Computed values

evGW@r²SCAN predicts that SnZnSe2 [P3m1] (at 4 GPa) has a theoretical lowest direct band-gap energy E_dir of 0.920 eV.
In experiments on MgGeO3 (Pbca), the optical gap is 5.68 eV (polycrystal, 295 K, diffuse reflectance). DD-RSH-CAM predicts that ilmenite-type magnesium metagermanate has a theoretical lowest direct band-gap energy E_dir of 7.894 eV.
DFT (LDA) predicts that ruthenocene (C10H10Ru) has a theoretical lowest direct band-gap energy E_dir of 3.357 eV.
DFT-HSE06 predicts that Ga2Al4P3As3 [P3m1] has a theoretical lowest direct band-gap energy E_dir of 2.222 eV.
DFT (LDA) predicts that C10H10Br6IN2P [C2/m] (at 1 GPa) has a theoretical lowest direct band-gap energy E_dir of 0.523 eV.
DD-RSH-CAM gives RbTaP2O8 [C2/m] (+1.5% uniaxial strain along [001], other dimensions held) a theoretical lowest direct band-gap energy E_dir of 7.432 eV.
N12-SX predicts that Pb2Sb2S3Po2 [P-3m1] has a theoretical lowest direct band-gap energy E_dir of 0.495 eV.
As measured, unstrained PdS (P42/m) has a band gap of 1.6 eV. DFT-r2SCAN predicts that vysotskite (palladium monosulfide) [P42/m] (+2.4% uniaxial strain along [100]) (remark: doubtful: the gap is so narrow that the bands may be crossed or inverted) has a theoretical lowest direct band-gap energy E_dir of 0.200 eV.
N12-SX predicts that C4H4N8O2 [P21/c] has a theoretical lowest direct band-gap energy E_dir of 3.481 eV.
N12-SX predicts that BaMgAg2V2O8 [P-3] has a theoretical lowest direct band-gap energy E_dir of 4.414 eV.
evGW0@r²SCAN gives ZrSeHBr [R3m] a theoretical lowest direct band-gap energy E_dir of 3.146 eV.
DFT-HSE06 predicts that W2Mo2SeTe7 [P3m1] has a theoretical lowest direct band-gap energy E_dir of 0.823 eV and a direction-averaged hole mass mh (harmonic mean) of 1.334 m_e.
When Ga0.5In0.5As (alloy, F-43m) is measured, the band gap is 0.75 eV. evGW0@r²SCAN predicts that GaInAs2 [Pmc21] has a theoretical lowest direct band-gap energy E_dir of 0.760 eV.
DD-r²SCANH gives Al5Ga3N8 [C222] (+0.75% uniaxial strain along [100]) a theoretical lowest direct band-gap energy E_dir of 4.328 eV.
revM11 predicts that C2H6Mg [P21/c] has a theoretical lowest direct band-gap energy E_dir of 8.893 eV.
DFT-HSE06 predicts that CaAg2GeS4 [I-42m] (-1% uniaxial strain along [001]) has a theoretical lowest direct band-gap energy E_dir of 1.763 eV, a strain energy per atom of 0.389 meV/atom and a uniaxial stress (tension positive) of -0.531 GPa.